DFT results

compound & symmetry & system & measured & method & atomic volume [A^3/atom] \\
\hline
elpasolite CLLC & - & - & - & GGA-PBE & 31.9 \\
cubic perovskite barium metaplumbate & - & - & BaPbO3 (C2/m): volume = 15.47 Å³/atom (diffraction) & PET-OMat-S (machine-learned potential) & 16.5 \\
AlRuLa$_2$O$_6$ & I4/m & - & - & PET-OMat-S (machine-learned potential) & 11.9 \\
PdPtCo$_2$Si$_2$ & P$\bar{4}$m2 & - & - & PET-OMAD-S (machine-learned potential) & 13.3 \\
Bi$_2$Cd$_3$Pd$_3$ & Pm & - & - & PET-OMAD-S (machine-learned potential) & 20.1 \\
bismuth titanate & I4/mmm & initial structure: I4/mmm & Bi4Ti3O12 (Fmmm): volume = 12.97 Å³/atom (diffraction) & SevenNet-l3i5 (machine-learned potential) & 12.9 \\
Hg$_6$Gd$_3$Ge$_5$ & Pmmn & - & - & PBE+U & 23.5 \\
Ga$_3$PSb$_2$ & Imm2 & (010)-plane biaxial strain: -1.2% & - & WC & 25.2 \\
CuPt-ordered Ga$_2$PAs & - & uniaxially strained by -1.5% along [0001] & - & MACE-MPA-0 (machine-learned potential) & 22.0 \\
Rb$_3$CsI$_2$Br$_2$ & I4/mmm & - & - & LDA & 43.4 \\
Fe$_2$Cr & Fmmm & - & - & GGA-PBEsol & 10.9 \\
Al$_2$Nb & P6$_2$22 & - & - & RPBE & 17.3 \\
Ti$_2$PbSrO$_6$ & P4/mmm & (001)-plane biaxial strain: -0.5% & - & r²SCAN & 12.0 \\
BiSr$_2$ & I4/mmm & - & volume = 36.98 Å³/atom (diffraction) & PBE+D3(BJ) & 38.5 \\
NiNa$_2$Cl$_4$ & I4$_1$/amd & ferromagnetic & - & GGA-PBEsol & 22.6 \\
Ni$_4$As$_3$Bi & Pmm2 & uniaxially strained by -1.5% along [100] & - & GGA-PBE & 15.9 \\
boron nitride & Fm$\bar{3}$m & - & BN (F-43m): volume = 5.91 Å³/atom (diffraction) & GGA-PBE & 5.4 \\
ZrTi2Cr2N5 & R3m & +2% uniaxial strain along [0001] & - & PET-OMat-S (machine-learned potential) & 9.9 \\
Si$_2$CGe & P3m1 & 4 GPa & - & GFN1-xTB (tight binding) & 16.1 \\
InScN2 & P3m1 & -2% uniaxial strain along [1-100] & - & rev-vdW-DF2 & 15.1 \\
RuCoGeAl & P4mm & - & - & MACE-MPA-0 (machine-learned potential) & 12.7 \\
L12 ScPt3 & Pm-3m & - & volume = 15.45 Å³/atom (diffraction) & GGA-PBE & 16.1 \\
Mo$_2$W$_3$ & Fmmm & (100)-plane biaxial strain: -2.4% & - & PET-OMAD-S (machine-learned potential) & 15.2 \\
PbGeSi$_{14}$ & P$\bar{4}$2m & - & - & GGA-PBE & 21.6 \\
GaBSb$_2$ & R3m & 3 GPa & - & MACE-MPA-0 (machine-learned potential) & 22.6 \\
monoclinic Al1 Ga6 In1 P8 & #6 & -0.8% axial strain in the [010] direction & - & GGA-PBE & 21.4 \\
HfZrO4 & I41/a & - & - & MACE-MPA-0 (machine-learned potential) & 11.5 \\
Ti2CO2 & I-4m2 & - & - & r²SCAN+rVV10 & 12.4 \\
SiGe & R$\bar{3}$m & uniaxially strained by +1% along [11$\bar{2}$0] & - & GGA-PBEsol & 21.6 \\
Cu$_6$Au & R$\bar{3}$m & uniaxially strained by -1% along [0001] & - & EAM (force field) & 12.8 \\
SnCs$_2$BrClI$_4$ & I4mm & - & - & PET-OMat-S+D3(BJ) (machine-learned potential) & 41.2 \\
K$_2$TeOF$_4$ & Cmcm & 4.5 GPa & K2TeOF4 (Cmcm) at ambient pressure: volume = 17.95 Å³/atom (diffraction) & GGA-PBEsol & 15.3 \\